Calculated properties

AlPS<sub>4</sub> (aluminum thiophosphate) (I-4, tetragonal) by PBEsol => bulk elastic modulus 24 GPa
Ba1 O6 Sr2 Zn3 (C2, monoclinic) by SevenNet-l3i5 (machine-learned potential) => bulk elastic modulus 87 GPa
Cu1 In2 Zr1 (P4/mmm, tetragonal) by HSE06 => bulk elastic modulus 98 GPa
Ag1 Cl5 K4 (R-3m, rhombohedral) by PBEsol => bulk elastic modulus 24 GPa
As1 Bi2 P1 Sn2 Zn2 (P1, triclinic) by r²SCAN => bulk elastic modulus 51 GPa
Ba1 Cd2 La1 Zn2 (P-3m1, trigonal) by PET-OMAD-S (machine-learned potential) => bulk elastic modulus 38 GPa
Ga2 Ge1 Mg1 (P4/mmm, tetragonal) by PBEsol => bulk elastic modulus 60 GPa
Br4 Ge1 K2 (C2/m, monoclinic) by rev-vdW-DF2 => bulk elastic modulus 20 GPa
S2 Te1 Zn3 (R3m, rhombohedral) by PET-OMAD-S (machine-learned potential) => bulk elastic modulus 63 GPa
Al1 Fe1 H6 (R-3, rhombohedral) by PBEsol => bulk elastic modulus 54 GPa
Ba1 Cu1 O2 Se1 Sr1 (I4/mmm, tetragonal) by SevenNet-0 (machine-learned potential) => bulk elastic modulus 61 GPa
Hf2 S4 Se2 Ti1 (P3m1, trigonal) by SevenNet-l3i5+D3(BJ) (machine-learned potential) => bulk elastic modulus 43 GPa
InAl3P2SbAs (Amm2) by LDA => bulk elastic modulus 70 GPa
Ga5 P4 Sb1 (I-4m2, tetragonal) by GFN1-xTB (tight binding) => bulk elastic modulus 66 GPa
CuRh2Pt (I4/mmm) by MACE-MPA-0 (machine-learned potential) => bulk elastic modulus 216 GPa
As1 Na1 S2 (Cc, monoclinic) by LDA => bulk elastic modulus 25 GPa
Mo2 Nb1 Si6 (C222, orthorhombic) by PBEsol => bulk elastic modulus 209 GPa
Mo1 S4 Sn1 (Pm, monoclinic) by rVV10 => bulk elastic modulus 36 GPa
Co1 Ge1 Si1 (F-43m, cubic) by MACE-MPA-0 (machine-learned potential) => bulk elastic modulus 158 GPa
AlB2-type scandium diboride by PET-OMAD-S (machine-learned potential) => bulk elastic modulus 178 GPa [measured: bulk modulus = 196 GPa (powder, high-pressure X-ray diffraction)]
Ag1 Na1 S1 (P-6m2, hexagonal) by PBEsol => bulk elastic modulus 43 GPa
O8 Sr6 Zr1 (Fm-3m, cubic) by PET-OMat-S+D3(BJ) (machine-learned potential) => bulk elastic modulus 87 GPa
LaScZn2 (Fm-3m) by PBEsol => bulk elastic modulus 64 GPa
Al3 Cu1 Ti4 (P4/mmm, tetragonal) by PBEsol => bulk elastic modulus 125 GPa
Ca1 O3 Zn2 (P31m, trigonal) by PET-OMAD-S (machine-learned potential) => bulk elastic modulus 114 GPa
Cu1 Ta2 (I4/mcm, tetragonal) by PET-OMat-S (machine-learned potential) => bulk elastic modulus 196 GPa
Cu1 Sb2 Sn1 (Cmmm, orthorhombic) by PBEsol => bulk elastic modulus 68 GPa
Al1 Ga2 P1 Sb2 (I-4m2, tetragonal) by PET-MAD-S 1.6 (machine-learned potential) => bulk elastic modulus 57 GPa
Au2 Mg1 Sn1 (Pm, monoclinic) by SevenNet-l3i5 (machine-learned potential) (remark: doubtful) => bulk elastic modulus 69 GPa
NbVPd2 (P4/mmm) by MACE-MPA-0 (machine-learned potential) => bulk elastic modulus 184 GPa
Al6 Cu1 La1 (P4/mmm, tetragonal) by r²SCAN => bulk elastic modulus 83 GPa
Ge5 Si3 Zr4 (Cm, monoclinic) by HSE06 => bulk elastic modulus 126 GPa